Calculations on AgInSiS4 in I-4 with r2SCAN, averaged at 300 K, over all directions yield a mean hole mass of 1.34 mₑ. Calculations on Pd20Mg3P6 in Fm-3m with r2SCAN yield a volume of 15.0 Å³/atom. With r2SCAN, we obtain for Mg3Ni4Si4 in Immm a bulk modulus of 130 GPa. Calculations on CdPtPd2 in Cmmm with r2SCAN yield an energy of formation of -0.29 eV/atom. Calculations on Zn7TaGe8As12P4 in P1 with HSEsol yield a net moment of 0.03 μB/atom. With r2SCAN, Reuss's bound at 300 K, we obtain for VTi2C3 in P-3m1 a Reuss bulk modulus at 300 K by r2SCAN of 271.6 GPa. Calculations on the neutral V_{O} defect in rhombohedral perovskite lanthanum chromite (O-rich growth conditions) with r2SCAN yield a defect formation energy of 5.47 eV. With r2SCAN, we obtain for the (001) surface of NaYMgWO6 in P21 a surface energy of 0.90 J/m2. With r2SCAN+U, we obtain for olivine-type lithium cobalt phosphate a volume of 10.1 Å³/atom. Measurements on it find a volume of 10.09 Å³/atom (298 K, diffraction). With r2SCAN+rVV10, we obtain for Au2Sr in Imma a density of 11.06 g/cm³, an energy above competing phases of -59 meV/atom, a cohesive energy of 3.95 eV/atom and a states at Fermi level of 0.28 per eV per atom. Calculations on a (10-11) slab of InCu4P10 in R3m with RPBE yield an adsorption energy of H by RPBE of -0.72 eV. Calculations on the (10-11) surface of InGaO2 in R32 with r2SCAN yield a surface energy of 0.53 J/m2.